With r2SCAN+D4, we obtain for rhombohedral Ga4 La1 Li2 (R-3m) a ΔHf of -0.6 eV/atom. With DFT-r2SCAN, we obtain for monoclinic Al1 Cu1 Se1 Te1 (Cc) a ΔHf of -0.6 eV/atom. Calculations on tetragonal Hg1 K2 Sn1 Te4 (I-42m) with DFT-r2SCAN yield a ΔHf of -0.7 eV/atom. Calculations on orthorhombic B2 O6 Rb3 Y1 (Pnnm) with r2SCAN+rVV10 yield a ΔHf of -2.7 eV/atom. With r2SCAN+U, we obtain for monoclinic Lu1 O4 W1 (P2/c) a ΔHf of -3.0 eV/atom. When As2Se3 (P21/c) is measured, the formation enthalpy is -102.5 kJ/mol (monoclinic, 298.15 K). With r2SCAN+rVV10, we obtain for monoclinic As2Se3 (P21/c) a ΔHf of -0.1 eV/atom. With DFT-r2SCAN, we obtain for orthorhombic Lu1 P3 Zn3 (Cmcm) (non-spin-polarized) a ΔHf of -0.7 eV/atom. Calculations on orthorhombic Cs3 O4 Ta1 (Pnma) with DFT-HSE06 yield a ΔHf of -2.3 eV/atom. Calculations on cubic Al3 C1 Zr3 (Fd-3m) with DFT-r2SCAN yield a ΔHf of -0.6 eV/atom. Calculations on Sr2ZnAsN (P21/m) with r2SCAN+rVV10 yield a ΔHf of -1.0 eV/atom. Calculations on tetragonal As4 Cd1 Mg1 Sn2 (I-4) with DFT-r2SCAN yield a ΔHf of -0.3 eV/atom. With DFT-r2SCAN, we obtain for LiMgPdSn-type VFeCoAl a ΔHf of -0.3 eV/atom. When BiTe (P-3m1) is measured, the formation enthalpy is -34 kJ/mol (298 K, EMF of concentration cells). With r2SCAN+D4, we obtain for tsumoite (bismuth monotelluride) a ΔHf of -0.2 eV/atom. With DFT-r2SCAN, we obtain for orthorhombic Ge4 La3 Rh4 (Immm) a ΔHf of -1.0 eV/atom. Calculations on orthorhombic As1 Be1 P1 Si1 (I2_12_12_1) (non-spin-polarized) with r2SCAN+rVV10 yield a ΔHf of -0.4 eV/atom. Calculations on monoclinic P3 Sb2 Te9 (P2_1/c) with r2SCAN+rVV10 yield a ΔHf of 0.1 eV/atom.